Computed values

| Crystal | Symmetry | experiment | Theory | V/N [Å3/atom] |
|---|---|---|---|---|
| orthorhombic BiGaTiS₅ | P2₁2₁2₁ | - | r²SCAN+rVV10 | 21.7 |
| rhombohedral TaCO₄ | R-3 | - | r2SCAN | 15.0 |
| triclinic NaMoRe₂O₆ | P1 | - | r2SCAN | 11.7 |
| trigonal Al₂SeO₆ | P321 | - | HSE06 | 8.8 |
| orthorhombic CrVO₄ | Pmn2₁ | CrVO4 (Cmcm): volume = 11.38 Å³/atom (diffraction) | r²SCAN+U | 9.9 |
| trigonal Fe₂AgGe | P-3 | - | r2SCAN | 14.5 |
| orthorhombic Mo₂NF₃ | Amm2 | - | r²SCAN+U | 13.5 |
| triclinic Cu₂VO₅ | P-1 | - | HSE06 | 12.4 |
| triclinic Sb₂SiSe₇ | P1 | - | r²SCAN+rVV10 | 28.8 |
| orthorhombic Sr₂ZnSiS₅ | Pbca | - | r²SCAN+rVV10 | 22.7 |
| hexagonal Co₂Hf₂NbN₅ | P6₃/mmc | - | r2SCAN | 11.5 |
| 2H-MoS₂ | P6₃/mmc | volume = 17.73 Å³/atom (diffraction) | rev-vdW-DF2 | 17.9 |
| Cr3O4 | I41/amd | - | r²SCANh | 10.3 |
| orthorhombic LaMoGa | Cmcm | - | r2SCAN | 23.9 |
| Sr2MoOS3 | Cmcm | - | r2SCAN | 20.9 |
| RbLiFe2O4 | R3 | - | r²SCAN+U | 15.5 |